[r2SCAN+rVV10] MgCdS2 (#123): average volume per atom = 18.9 Å^3/atom
[r2SCAN+D4] HfPo2 (#164): average volume per atom = 33.8 Å^3/atom
[r2SCAN+rVV10] BiS2 (#12): average volume per atom = 24.1 Å^3/atom
[DFT (r2SCAN)] Pt9ZnAl17 (#119): average volume per atom = 17.1 Å^3/atom
[DFT (PBEsol)] YHf2N3 (#164): average volume per atom = 12.2 Å^3/atom
[r2SCANh] Sr11Ta3O18 (#15): average volume per atom = 15.4 Å^3/atom
[hybrid DFT (HSE06)] 8H-ZnS: average volume per atom = 20.0 Å^3/atom; vs experiment: volume 19.71 Å³/atom (8-layer polytype, diffraction)
[r2SCAN+rVV10] InAlF6 (P21/c), no spin: average volume per atom = 12.4 Å^3/atom
[HSE06+D3] CuHgTeBr (#51): average volume per atom = 27.9 Å^3/atom
[r2SCAN+U] Co3Al2O6 (#12): average volume per atom = 9.5 Å^3/atom
[r2SCAN+D4] TiSeS (P-3m1): average volume per atom = 21.0 Å^3/atom
[r2SCAN+rVV10] Na2ThI4Cl2 (#136): average volume per atom = 37.6 Å^3/atom